DFT results

Calculations on the (010) surface of CdSnGe2O6 (C2/c) (10.0 Å film) with SG4 yield a computed smallest direct gap of 1.484 eV.
Calculations on the (0001) facet of gallium phosphide (GaP) (R-3m, rhombohedral) (6.4 Å thin film) with HSE06 hybrid DFT yield a computed smallest direct gap of 2.839 eV. Measurements on bulk GaP (zincblende, F-43m) find a smallest direct gap of 2.78 eV (300 K).
Calculations on the (100) surface of tetragonal YOCl (P4/nmm) (3.9 Å film) with DFT (PBEsol) yield a computed smallest direct gap of 5.237 eV.
Calculations on a (11-20)-oriented CdInPS surface (R3m, rhombohedral) (6.2 Å thin film) with HSE06 hybrid DFT yield a computed smallest direct gap of 2.219 eV.
Calculations on the (11-20) surface of Sc4C2SSe (P-6m2) (6.9 Å film) with HISS+SOC yield a computed smallest direct gap of 2.142 eV.
With DFT (PBEsol), we obtain for a (010)-oriented CdS2Te3Zn4 surface (Cm, monoclinic) (4.2 Å thin film) a computed smallest direct gap of 2.449 eV.
With HISS+SOC, we obtain for Cs2STe2Zn2 (C2/m, monoclinic) a computed smallest direct gap of 2.718 eV.
Calculations on the thallium copper sulfide TlCu3S2 (C2/m, monoclinic) with HSE06 hybrid DFT yield a computed smallest direct gap of 1.372 eV.
Calculations on barium pyrovanadate (Ba2V2O7) (C2/m, monoclinic) with r²SCAN+rVV10 yield a computed smallest direct gap of 3.730 eV. In experiments on Ba2V2O7 (P-1), the band gap is 3.09 eV (powder, UV-visible absorption edge).
Calculations on a (11-20)-oriented AsGa3InP3 surface (R3m, rhombohedral) (9.9 Å thin film) with HSE06 hybrid DFT yield a computed smallest direct gap of 1.869 eV.
Calculations on the (100) surface of CsHO (Pnma) (8.8 Å film) with HISS+SOC yield a computed smallest direct gap of 4.662 eV.
Calculations on a 2D slab of hafnium titanium platinum selenide HfTiPt2Se8 (C2, monoclinic) (1-layer-thick film) with HISS yield a computed smallest direct gap of 1.732 eV.
With HSE12s, we obtain for the (001) surface of ScAgSe2 (P212121) (6.5 Å film) a computed smallest direct gap of 3.062 eV.
Calculations on the (001) surface of GaSb (P42/mnm) (8.7 Å film) with HSE06 hybrid DFT yield a computed smallest direct gap of 1.283 eV. When bulk GaSb (zincblende, F-43m) is measured, the band gap is 0.67 eV (300 K).
Calculations on the (101) surface of Rb2OsO4 (I-42m) (15.2 Å film) with HSE06 hybrid DFT yield a computed smallest direct gap of 2.463 eV.
With DFT (PBEsol), we obtain for SnSSe (F-43m) a computed smallest direct gap of 0.601 eV.
With HISS, we obtain for a 2D slab of AsClTe (P3m1, trigonal) (1-layer-thick film) a computed smallest direct gap of 2.961 eV and a hole mass (harmonic mean over directions) of 0.802 m_e.
With HSE06 hybrid DFT, we obtain for a (100)-oriented AlBP2 surface (Pmn21, orthorhombic) (5.2 Å thin film) a computed smallest direct gap of 1.367 eV.
Calculations on the (010) facet of cesium selenide (Cs2Se) (Fdd2, orthorhombic) (19.2 Å thin film) with DFT-LDA yield a computed smallest direct gap of 1.831 eV.
Calculations on the (100) facet of calcium beryllium nitride CaBe2N2 (I4/mcm, tetragonal) (8.3 Å thin film) with HSE06 hybrid DFT yield a computed smallest direct gap of 3.028 eV.
Calculations on Al3As4Ga2P (Imm2, orthorhombic) with mBEEF yield a computed smallest direct gap of 1.798 eV.
With MS0, we obtain for a (010)-oriented Cu2S3Si surface (Imm2, orthorhombic) (10.8 Å thin film) a computed smallest direct gap of 0.751 eV. Measurements on bulk Cu2S3Si (Cc) find a band gap of 2.56 eV (powder).
With HSE06 hybrid DFT, we obtain for the (010) surface of Ga3Al2As4Sb (Cm) (8.2 Å film) a computed smallest direct gap of 1.835 eV.
With SCAN+rVV10, we obtain for the potassium platinum antimonide K2PtSb2 (Cmcm, orthorhombic) a computed smallest direct gap of 0.559 eV.
Calculations on the (001) surface of RbBeF3 (P212121) (18.8 Å film) with DFT-LDA yield a computed smallest direct gap of 6.075 eV.
With DFT-LDA, we obtain for a (001)-oriented slab of calcium platinum hydride CaPtH4 (film thickness ~10 Å, plane indexed on the ordered lattice, F replacing the outermost H atoms) a computed smallest direct gap of 1.751 eV.
With DFT (PBEsol), we obtain for the calcium tin telluride CaSn2Te3 (P-3m1, trigonal) a computed smallest direct gap of 0.487 eV.
Calculations on AsIn4P2Sb (P3m1, trigonal) with HISS yield a computed smallest direct gap of 0.199 eV.
Calculations on the (11-20) surface of Rb4BeP2 (R-3m) (14.4 Å film) with sX-LDA yield a computed smallest direct gap of 0.514 eV.
Calculations on a (100)-oriented AsCaFRu surface (P4/nmm, tetragonal) (4.0 Å thin film) with vdW-DF yield a computed smallest direct gap of 0.298 eV.
Calculations on Ge2HfO8Sn (Cmmm, orthorhombic) with HSE06 hybrid DFT yield a computed smallest direct gap of 3.737 eV.
Calculations on sodium alanate (NaAlH4) (I41/a, tetragonal) with r2SCAN meta-GGA yield a computed smallest direct gap of 5.352 eV.